First-principles data

We ran DFT (PBEsol) on Ti2TaGe6 (space group C222) (remark: without LO-TO splitting) and found that its highest phonon wavenumber at q = 0 (without LO–TO splitting) is 288 cm-1.
When Mo3Cr (space group P4/mmm) is calculated with DFT-LDA (remark: doubtful), the average DOS within approximately ±0.2 eV of the Fermi level is 0.639 states/eV per atom.
We ran HSE12s on In4Bi (001) (space group C2/m) (11.0 Å film) and found that its work function φ is 3.97 eV.
When O substituting for N (site 7 of 7) in Ga3AlB3N7 (space group R3m) (14.3% O) is calculated with DFT (PBEsol), the M_tot per cell is 0.951 μB and the highest spin magnetic moment among all atomic sites is 0.107 μB.
When Ir7Rh3 (space group C2/m) is calculated with DFT (PBEsol), the V/N is 13.9 Å^3/atom.
When a neutral native silicon interstitial in Mg2LaSi2 (space group P4/mmm) (40-atom cell, from the pure elements) is calculated with r2SCAN+SOC (remark: doubtful: it includes the strain energy of another functional's geometry), the formation energy E_f is 2.53 eV.
We ran DFT (PBEsol) on the (110) face of tetrataenite (FeNi) (3.5 Å film) and found that its surface energy per unit area is 2.68 J m⁻².
We ran PBEsol+U on a gold substitutional on magnesium (site 2 of 3) in Mg3MoO6 (space group R3) (4.76% Au) and found that its M_tot per cell is 0.999 μB and its highest spin magnetic moment among all atomic sites is 0.416 μB.
When Zn substituting for Cu in Ca4Cu (space group P-421c) (25% Zn) is calculated with DFT (PBEsol), the lattice constant a is 6.747 Å, the cell length c is 7.265 Å, the doped-site bond distance d_avg, averaged over the 8 nearest neighbours is 3.178 Å and the change in cell volume per atom is 1.216 %.
We ran optB88-vdW on a zinc substitutional on magnesium in Mg3Co4Si4 (space group I-43m) (1 in 12) (remark: doubtful: it includes the strain energy of another functional's geometry) and found that its substitutional energy is 0.81 eV.
When ordered ScPt5Sb0.5As0.5 (space group I4/mmm) is calculated with DFT (PBEsol), the transverse wave speed cT in a polycrystalline solid is 2.126 km/s and the ΘD (elastic) is 279.2 K.
When AgAuAl2 (space group P-1) is calculated with DFT (PBEsol), the V/N is 16.7 Å^3/atom.
When the (001) surface of Cu2RhSe4 (space group P2/m) (11.4 Å film) is calculated with hybrid DFT (HSE06), the average DOS within approximately ±0.2 eV of the Fermi level is 0.267 states/eV per atom.
When L12 MnPt3 (space group Pm-3m) is calculated with DFT (PBEsol), the V/N is 14.5 Å^3/atom. Experimentally, MnPt3 (Pm-3m) has a volume of 14.80 Å³/atom (diffraction).
We ran DFT (r2SCAN) on Mn substituting for Co (next to 2 Si and 6 V) in VCoSi (space group R-3m) (12.5% Mn) (remark: doubtful: the moment doesn't fit the electron count, so bands are partly filled on this k-mesh) and found that its M_tot per cell is 1.225 μB and its highest spin magnetic moment among all atomic sites is 0.451 μB.
When Bi substituting for V (site 2 of 2) in Mo2V2S3Se5 (space group Pm) (1 in 4) is calculated with DFT (PBEsol) (remark: doubtful), the M_tot per cell is 0.716 μB.
When a sulfur substitutional on tellurium in FrKAg2Te2 (space group P-3m1) (1 in 8) is calculated with DFT (r2SCAN), the substitutional energy is 0.13 eV.
We ran hybrid DFT (HSE06) on the (001) surface of La4RhIn (space group C2/c) (11.2 Å film) and found that its average DOS within approximately ±0.2 eV of the Fermi level is 0.819 states/eV per atom.
When a sheet of As2Te3 is calculated with DFT-LDA, the ionization energy is 5.14 eV.
We ran DFT (PBEsol) on RuPtNi3Al5 (110) (space group P4mm) (6.3 Å film) and found that its average DOS within approximately ±0.2 eV of the Fermi level is 0.511 states/eV per atom.
We ran hybrid DFT (HSE06) on a neutral Fe vacancy in FeSb2O6 (space group P42/mnm) (36-atom cell, from the pure elements) (remark: doubtful: it includes the strain energy of another functional's geometry) and found that its formation energy E_f is 4.24 eV.
We ran DFT (PBEsol) on Hf6ZrTi2 (10-10) (space group P6/mmm) (8.4 Å film) and found that its average DOS within approximately ±0.2 eV of the Fermi level is 1.222 states/eV per atom.
We ran r2SCAN+D3(BJ) on InGaB2As3Sb (space group P1) (remark: doubtful: it includes the strain energy of another functional's geometry) and found that its In2B2As3Sb–Ga2B2As3Sb mixing energy (Cm endmembers as reference) is 15.81 meV per atom.
We ran DFT (PBEsol) on ordered Rb0.5K0.5Cl (110) (space group Fm-3m) (5.4 Å film) and found that its ionization energy is 5.55 eV.